Simulation summary

[r²SCAN] Al3As2Sb [P3m1]: mean atomic volume = 25.0 Å³ per atom
[PBEsol] La3FeAl2O9 [P4/mmm], -1% biaxial strain in the (001) plane: mean atomic volume = 10.7 Å³ per atom
[PET-MAD-S 1.6 (machine-learned potential)] Mo5N6Ta [C2/m], uniaxial strain ε = +2.4% along [010]: mean atomic volume = 10.2 Å³ per atom
[rVV10] GeHfO8Ti2 [Pmm2]: mean atomic volume = 11.4 Å³ per atom
[LAK] Na2H8AsPO10 [Pm], at 6 GPa (remark: doubtful: the cell isn't fully relaxed): mean atomic volume = 8.7 Å³ per atom
[CHGNet 0.3.0 (machine-learned potential)] SrMn2O3 [Cmmm]: mean atomic volume = 15.1 Å³ per atom
[PBE] Al2AsGa2P3 [Pm], uniaxial strain ε = -0.8% along [100]: mean atomic volume = 21.7 Å³ per atom
[PBEsol] AlNi4Ti [F-43m], under biaxial strain of -0.8% in the (001) plane: mean atomic volume = 11.8 Å³ per atom
[PET-OMat-S (machine-learned potential)] AgAl3 [Cmmm]: mean atomic volume = 16.8 Å³ per atom
[AM05] Zr2GeSiO8 [P-4m2]: mean atomic volume = 24.7 Å³ per atom
[SevenNet-0 (machine-learned potential)] CrMo3N4 [C2/m], at 10 gigapascals: mean atomic volume = 9.5 Å³ per atom
[PBEsol] NbSi2Ti [Cmmm]: mean atomic volume = 14.9 Å³ per atom
[PBE+U] EuGa2Ir3 [P6/mmm]: mean atomic volume = 18.0 Å³ per atom
[r2SCAN+rVV10] Re2SeTa2Te7 [P3m1]: mean atomic volume = 25.9 Å³ per atom
[PBE+U] BaF11FeTi2 [I4/m]: mean atomic volume = 12.4 Å³ per atom
[PBEsol] Ni4GeSi3 [R3]: mean atomic volume = 11.6 Å³ per atom
[PBE] AlClCuN [R3m]: mean atomic volume = 17.7 Å³ per atom
[PBEsol] rutile stannic oxide [P4_2/mnm]: mean atomic volume = 12.2 Å³ per atom; vs observed: volume = 11.92 Å³/atom (diffraction)
[MACE-MPA-0 (machine-learned potential)] Pb2TiSnO6 [P4/mmm], at 5 GPa: mean atomic volume = 12.9 Å³ per atom
[PBE] LaScO3 (lanthanum scandate) [P3m1]: mean atomic volume = 14.1 Å³ per atom; vs observed: LaScO3 (Pnma): volume = 13.31 Å³/atom (diffraction)
[MACE-MPA-0 (machine-learned potential)] HfV [P-6m2]: mean atomic volume = 18.0 Å³ per atom
[PBE+D3(BJ)] CuO2Sn [P4mm], uniaxial strain ε = +4.5% along [001]: mean atomic volume = 15.6 Å³ per atom
[PET-MAD-S 1.6 (machine-learned potential)] Ge2SiTi3 [P6_3/mmc]: mean atomic volume = 17.1 Å³ per atom
[PBEsol] SnSi3C4 [Pm]: mean atomic volume = 17.1 Å³ per atom